Computed values

1. orthorhombic RaSrWO<sub>5</sub> (Pnma): r2SCAN formation energy -2.90 eV/atom
2. LaBeB5 (P4mm): r2SCAN formation energy -0.43 eV/atom
3. orthorhombic Li<sub>2</sub>ZrO<sub>3</sub> (Fddd): r2SCAN formation energy -2.92 eV/atom; vs lab value: Li2ZrO3 (C2/c): formation enthalpy = -1762.3 kJ/mol (298 K)
4. K2PaSbO6 (Fm-3m): r2SCAN formation energy -2.61 eV/atom
5. tetragonal Co<sub>2</sub>FeAl (P4/mmm): r2SCAN formation energy -0.36 eV/atom; vs lab value: Co2FeAl (alloy, Pm-3m): formation enthalpy = -90 kJ/mol, or -0.2332 eV/atom (298 K, high-temperature direct synthesis calorimetry)
6. monoclinic ordered AgAlTe<sub>0.5</sub>S<sub>1.5</sub> (C2): HSEsol formation energy -0.77 eV/atom
7. ZnB₆N₆ (No. 2): r2SCAN formation energy -1.19 eV/atom
8. TlSe-type TlS: r²SCAN+rVV10 formation energy -0.33 eV/atom; vs lab value: formation enthalpy = -52.72 kJ/mol (298 K)
9. rhombohedral Ac<sub>3</sub>Th<sub>5</sub>O<sub>14</sub> (R-3m): r2SCAN formation energy -3.90 eV/atom
10. orthorhombic MnNiSi (Pnma): r2SCAN formation energy -0.53 eV/atom
11. cubic BAs (F-43m): r²SCAN+rVV10 formation energy -0.12 eV/atom
12. (NH4)2Cd(NH3)2(C2O4)Cl2 (P2/c): r²SCAN+rVV10 formation energy -0.78 eV/atom
13. trigonal HfTaC (P3m1): r2SCAN formation energy -0.68 eV/atom
14. monoclinic Ir (C2/m): r2SCAN formation energy 0.23 eV/atom
15. triclinic Cu<sub>14</sub>MgO<sub>16</sub> (P1): r²SCAN+U+rVV10 formation energy -0.88 eV/atom
16. rhombohedral ordered LiGa<sub>0.25</sub>Al<sub>0.75</sub>O<sub>2</sub> (R-3m): r2SCAN formation energy -2.76 eV/atom
17. Li31Zr16N31 (P3m1): r2SCAN formation energy -1.29 eV/atom
18. rhombohedral Pt<sub>8</sub>Zn (R-3): r2SCAN formation energy -0.16 eV/atom
19. VWTe4 (Pmn21): r²SCAN+rVV10 formation energy -0.24 eV/atom
20. hexagonal Sc<sub>2</sub>Nb<sub>2</sub>AlC<sub>2</sub>Cl (P6<sub>3</sub>/mmc): r2SCAN formation energy -0.98 eV/atom
21. tetragonal Fe<sub>7</sub>Co<sub>8</sub>Te<sub>2</sub> (P4mm): r2SCAN formation energy -0.12 eV/atom
22. triclinic TlPbHgIn<sub>5</sub>(OH)<sub>16</sub>F<sub>8</sub> (P-1): HSE06+D3 formation energy -1.43 eV/atom
23. orthorhombic NaSiBO<sub>4</sub> (Pca2<sub>1</sub>): r2SCAN formation energy -2.66 eV/atom
24. trigonal Sc<sub>2</sub>Pd<sub>3</sub>Ga (P-3m1): r2SCAN formation energy -0.88 eV/atom
25. monoclinic BaLaW<sub>2</sub>ON<sub>5</sub> (Cm): r2SCAN formation energy -1.36 eV/atom
26. hexagonal Si<sub>12</sub>B<sub>13</sub>O<sub>24</sub>N<sub>13</sub> (P-6): r2SCAN formation energy -2.31 eV/atom
27. rhombohedral TlBO<sub>3</sub> (R-3c): r2SCAN formation energy -1.70 eV/atom
28. orthorhombic InS (Pnnm): PBEsol formation energy -0.53 eV/atom; vs lab value: formation enthalpy = -138.1 kJ/mol (298.15 K)
29. rhombohedral TlErTe<sub>2</sub> (R-3m): r²SCAN+rVV10 formation energy -1.22 eV/atom
30. YICl2 (Cmcm): r²SCAN+rVV10 formation energy -2.31 eV/atom
31. triclinic Tl<sub>2</sub>WO<sub>4</sub> (P-1): r²SCAN+rVV10 formation energy -1.78 eV/atom; vs lab value: Tl2WO4 (phase not stated): formation enthalpy = -1159 kJ/mol, or -1.716 eV/atom (298 K)
32. Ti2Ga2Al5 (I4/mmm): r2SCAN formation energy -0.37 eV/atom